Simulation summary

In the lab, TiHfCN (alloy, Fm-3m) shows a Poisson's ratio of 0.21 (sound velocity).
Task: estimate the PET-OMat-S (machine-learned potential) result for TiHfCN [P3m1].
Answer: second-order elastic constant C44 8.88 GPa and Voigt-Reuss-Hill Poisson ratio ν_VRH 0.368

Task: estimate the SevenNet-0 (machine-learned potential) result for K₂SbNbO₆ [P4/mmm].
Answer: second-order elastic constant C44 90.73 GPa, Voigt-Reuss-Hill Poisson ratio ν_VRH 0.224, v_L (polycrystal) 7.867 km s⁻¹, polycrystalline transverse sound velocity 4.694 km s⁻¹ and Debye characteristic temperature from elastic data 653.3 K